{"compound": "LaYTa2O8", "space_group": "C2", "method": "SevenNet-l3i5 (machine-learned potential)", "remark": "without LO-TO splitting", "maximum zone-center phonon frequency (no LO-TO splitting) [cm⁻¹]": 783}
{"compound": "GaBP2", "space_group": "No. 115", "system": "cell parameters taken from AlBP2", "method": "r²SCAN", "remark": "without LO-TO splitting", "maximum zone-center phonon frequency (no LO-TO splitting) [cm⁻¹]": 675}
{"compound": "RuCu", "space_group": "P4/mmm", "method": "SevenNet-0 (machine-learned potential)", "remark": "without LO-TO splitting", "maximum zone-center phonon frequency (no LO-TO splitting) [cm⁻¹]": 239}
{"compound": "Bi4Te2Se", "space_group": "No. 166", "system": "[1-100] axis strained uniaxially by -0.8%", "method": "PET-OMAD-S+D3(BJ) (machine-learned potential)", "remark": "without LO-TO splitting", "maximum zone-center phonon frequency (no LO-TO splitting) [cm⁻¹]": 138}
{"compound": "MnP-type nickel monosilicide", "space_group": "No. 62", "method": "r²SCAN", "remark": "without LO-TO splitting", "maximum zone-center phonon frequency (no LO-TO splitting) [cm⁻¹]": 413, "measured": "NiSi (Pnma): highest zone-centre phonon = 398 cm⁻¹ (film, Raman scattering at room temperature)"}
{"compound": "wurtzite CdTe", "space_group": "P63mc", "system": "+1.5% uniaxial strain along [1-100]", "method": "PET-OMat-S+D3(BJ) (machine-learned potential)", "remark": "without LO-TO splitting", "maximum zone-center phonon frequency (no LO-TO splitting) [cm⁻¹]": 147, "measured": "unstrained CdTe (F-43m): highest zone-centre phonon = 141 cm⁻¹ (Raman scattering)"}
{"compound": "Ti3Pb2BaO9", "space_group": "No. 65", "method": "MACE-MPA-0 (machine-learned potential)", "remark": "without LO-TO splitting", "maximum zone-center phonon frequency (no LO-TO splitting) [cm⁻¹]": 722}
{"compound": "TaSe2 (tantalum diselenide)", "system": "free-standing 2D crystal", "method": "GGA-PBEsol", "remark": "without LO-TO splitting", "maximum zone-center phonon frequency (no LO-TO splitting) [cm⁻¹]": 259}
{"compound": "Heusler InCu2Lu", "space_group": "No. 225", "system": "at 15 gigapascals", "method": "r²SCAN", "remark": "without LO-TO splitting", "maximum zone-center phonon frequency (no LO-TO splitting) [cm⁻¹]": 200}
{"compound": "Ga3InTeSe3", "space_group": "No. 156", "method": "r²SCAN+D4", "remark": "without LO-TO splitting", "maximum zone-center phonon frequency (no LO-TO splitting) [cm⁻¹]": 296}
{"compound": "rhombohedral barium titanate", "system": "under biaxial strain of +2% in the (0001) plane, other dimensions fixed", "method": "GGA-PBE", "remark": "without LO-TO splitting", "maximum zone-center phonon frequency (no LO-TO splitting) [cm⁻¹]": 545, "measured": "unstrained BaTiO3 (R3m): highest zone-centre phonon = 522 cm⁻¹ (single crystal, Raman scattering)"}
{"compound": "AlNiAgPt", "space_group": "No. 47", "method": "PET-OMat-S (machine-learned potential)", "remark": "without LO-TO splitting", "maximum zone-center phonon frequency (no LO-TO splitting) [cm⁻¹]": 254}
{"compound": "Tl2As2TiS6", "space_group": "No. 147", "method": "GGA-PBE", "remark": "without LO-TO splitting", "maximum zone-center phonon frequency (no LO-TO splitting) [cm⁻¹]": 353}
{"compound": "GaCu2ScO4", "space_group": "No. 12", "method": "GGA-PBEsol", "remark": "without LO-TO splitting", "maximum zone-center phonon frequency (no LO-TO splitting) [cm⁻¹]": 693}
{"compound": "CdRuPBi", "space_group": "No. 160", "method": "PET-OMAD-S (machine-learned potential)", "remark": "without LO-TO splitting", "maximum zone-center phonon frequency (no LO-TO splitting) [cm⁻¹]": 415}
{"compound": "wurtzite zinc sulfide", "system": "(0001) plane strained biaxially by +2%", "method": "GGA-PBE", "remark": "without LO-TO splitting", "maximum zone-center phonon frequency (no LO-TO splitting) [cm⁻¹]": 316, "measured": "unstrained ZnS (F-43m): highest zone-centre phonon = 277 cm⁻¹ (Raman scattering at room temperature)"}
{"compound": "Sr2HfZrO6", "space_group": "P4/mmm", "system": "on the lattice of Ba2HfZrO6", "method": "GGA-PBEsol", "remark": "without LO-TO splitting", "maximum zone-center phonon frequency (no LO-TO splitting) [cm⁻¹]": 747}
{"compound": "Mn2Zn2SeTe3", "space_group": "No. 156", "method": "SevenNet-l3i5 (machine-learned potential)", "remark": "without LO-TO splitting", "maximum zone-center phonon frequency (no LO-TO splitting) [cm⁻¹]": 154}
{"compound": "1T-SnSe2", "space_group": "P-3m1", "system": "-2.25% uniaxial strain along [0001]", "method": "r²SCAN+rVV10", "remark": "without LO-TO splitting", "maximum zone-center phonon frequency (no LO-TO splitting) [cm⁻¹]": 249}
{"compound": "ordered Ga0.5Al0.5N", "space_group": "No. 156", "system": "(0001) plane strained biaxially by +3%", "method": "PET-MAD-S 1.6 (machine-learned potential)", "remark": "without LO-TO splitting", "maximum zone-center phonon frequency (no LO-TO splitting) [cm⁻¹]": 699}
{"compound": "Na2MgSn", "space_group": "P63/mmc", "system": "+2% uniaxial strain along [0001]", "method": "GGA-PBEsol", "remark": "without LO-TO splitting", "maximum zone-center phonon frequency (no LO-TO splitting) [cm⁻¹]": 200}
{"compound": "CdHgPCl", "space_group": "Pmm2", "method": "MACE-MPA-0 (machine-learned potential)", "remark": "without LO-TO splitting", "maximum zone-center phonon frequency (no LO-TO splitting) [cm⁻¹]": 365}
{"compound": "Nb2LiNaO6", "space_group": "No. 146", "system": "at 2 gigapascals", "method": "GGA-PBEsol", "remark": "without LO-TO splitting", "maximum zone-center phonon frequency (no LO-TO splitting) [cm⁻¹]": 901}
{"compound": "Mg3PSb", "space_group": "P3m1", "method": "PET-MAD-S 1.6+D3(BJ) (machine-learned potential)", "remark": "without LO-TO splitting", "maximum zone-center phonon frequency (no LO-TO splitting) [cm⁻¹]": 312}